DFT-r2SCAN run on orthorhombic hafnium niobium titanium oxide (HfNbTi2O8) (Pmmm, No. 47), under 4 GPa pressure finished: mean atomic volume = 11.1 A^3/atom
PET-MAD-S 1.6 (machine-learned potential) run on CsCl-type PdMg (Pm-3m, No. 221), uniaxially strained by +3% along [001] finished: mean atomic volume = 15.7 A^3/atom [experiment: unstrained PdMg (Pm-3m): volume = 15.78 Å³/atom (diffraction)]